First-principles data

B1 Nb1 O4 (space group I4$_1$/a)
functional: r2SCAN+rVV10
density: 5.71 g/cm³
decomposition energy (negative if stable): 184 meV atom⁻¹
cohesive energy per atom: 6.75 eV atom⁻¹
measured: B1 Nb1 O4 (zircon type, I41/amd): density = 5.27 g/cm³ (X-ray density)

La2NiRuO6 (space group P21/c)
functional: r2SCAN+U
density: 7.19 g/cm³
decomposition energy (negative if stable): -20 meV atom⁻¹

Cs9 Ni8 O17 (space group P$\bar{1}$)
functional: r2SCAN meta-GGA
density: 4.23 g/cm³
decomposition energy (negative if stable): 30 meV atom⁻¹
cohesive energy per atom: 3.98 eV atom⁻¹

B1 Gd1 O3 (space group P2$_1$)
functional: r2SCAN+rVV10
density: 6.17 g/cm³
decomposition energy (negative if stable): 47 meV atom⁻¹
cohesive energy per atom: 7.14 eV atom⁻¹

N1 Na1 Sr1 (space group P4$_2$/mmc)
functional: r2SCAN meta-GGA
density: 3.23 g/cm³
decomposition energy (negative if stable): 243 meV atom⁻¹
cohesive energy per atom: 2.76 eV atom⁻¹

CsCoO2 (space group P21)
functional: r2SCAN+U
maximum on-site magnetic moment: 2.69 Bohr magnetons
saturation magnetization: 0.00 T
energy gain of the FM state over the most stable alternative spin configuration: -180.1 meV per magnetic atom
measured: CsCoO2 (Cmce): ordered moment = 2.628 μB (for Co, 300 K, neutron powder diffraction)

Ag1 Al1 Y1 (space group P$\bar{6}$2m)
functional: r2SCAN meta-GGA
density: 5.82 g/cm³
decomposition energy (negative if stable): 23 meV atom⁻¹
cohesive energy per atom: 3.97 eV atom⁻¹
electronic DOS g(E$_F$): 0.57 per eV per atom

Eu1 N4 P2 (space group I$\bar{4}$)
functional: DFT (PBE)
maximum on-site magnetic moment: 6.68 Bohr magnetons
saturation magnetization: 0.90 T
energy gain of the FM state over the most stable alternative spin configuration: 2 meV per magnetic atom

Li7Pt (space group P-6m2)
functional: r2SCAN meta-GGA
density: 3.16 g/cm³
decomposition energy (negative if stable): 57 meV atom⁻¹
cohesive energy per atom: 2.27 eV atom⁻¹
electronic DOS g(E$_F$): 0.37 per eV per atom

Ag1 Au1 Se1 (space group Pnma)
functional: r2SCAN+rVV10
incompressibility: 50 GPa

Ag2 P2 Si1 (space group I$\bar{4}$2d)
functional: HSEsol
calculated band gap: 0.42 eV

Mg2 Pt1 Rh3 (space group P4/mmm)
functional: r2SCAN meta-GGA
density: 10.37 g/cm³
decomposition energy (negative if stable): 98 meV atom⁻¹
cohesive energy per atom: 4.64 eV atom⁻¹
electronic DOS g(E$_F$): 0.63 per eV per atom

Au1 Ca2 N1 (space group Cmcm)
functional: the RPA on formation and cohesion (on PBEsol's orbitals)
E$_{coh}$ (RPA): 3.56 eV atom⁻¹
RPA energy of formation ΔE$_f$: -0.79 eV atom⁻¹

F2 Mo1 O2 (space group Fmm2)
functional: r2SCAN+D4
magnetic moment: 0.00 Bohr magnetons per atom

Ni3TeO6-type Mn$_2$FeWO$_6$
functional: r2SCAN meta-GGA
average volume per atom: 11.0 Å³ per atom

Bi3 Ca1 O4 Te2 (space group C2), no spin
functional: r2SCAN meta-GGA
formation energy per atom: -1.36 eV atom⁻¹